As measured, unstrained GaP (zincblende, F-43m) has a static permittivity of 11.1 (298 K). With DFT (r2SCAN), we obtain for wurtzite gallium monophosphide ((0001) biaxial strain, ε = +1.5%) a total (electronic + ionic) dielectric constant of 11.4. Calculations on LuIn2GaO6 in P-6m2, #187 with DFT (PBE) yield a total (electronic + ionic) dielectric constant of 18.7. Experimentally, BaZrO3 (Pm-3m) has a static permittivity of 43 (ceramic, at 1 MHz). Calculations on cubic BaZrO3 in Pm-3m with DFT (LDA) yield a total (electronic + ionic) dielectric constant of 55.1. With DFT (PBEsol), we obtain for Li3BiS3 in R3c, #161 a total (electronic + ionic) dielectric constant of 12.6. Calculations on SnGe2Si3N8 in Pm, #6 ((010) biaxial strain, ε = +1.2%) with DFT (r2SCAN) yield a total (electronic + ionic) dielectric constant of 9.5. Calculations on Ti2CO2 in I-4m2, #119 with PBE+D3(BJ) (remark: doubtful) yield a total (electronic + ionic) dielectric constant of 19.3. Calculations on Hf2SnGeO8 in Cmmm, #65 ((001) biaxial strain, ε = +0.5%) with DFT (PBEsol) yield a total (electronic + ionic) dielectric constant of 19.1. In experiments on unstrained ZnS (cubic, F-43m), the static permittivity is 8.4. With DFT (LDA), we obtain for cubic zinc monosulfide ((001) biaxial strain, ε = +1%) a total (electronic + ionic) dielectric constant of 8.8. With PBE+D3(BJ), we obtain for InGaS2 in P-6m2 (remark: doubtful) a total (electronic + ionic) dielectric constant of 9.4. Calculations on RbGaF4 in I-4m2, #119 with DFT (PBE) yield a total (electronic + ionic) dielectric constant of 6.3. In the lab, unstrained TiO2 (anatase, I41/amd) shows a static permittivity of 31 (298 K, at 1 MHz). Calculations on anatase titanium(IV) oxide in I41/amd, #141 ((001) biaxial strain, ε∥ = +3%, ε⊥ = 0) with DFT (PBEsol) yield a total (electronic + ionic) dielectric constant of 612.8. As measured, LuF3 (Pnma) has a static permittivity of 16.11 (along c, 295 K, polarized infrared reflectance). Calculations on lutetium(III) fluoride in Pm-3m, #221 with DFT (PBE) yield a total (electronic + ionic) dielectric constant of 6.0.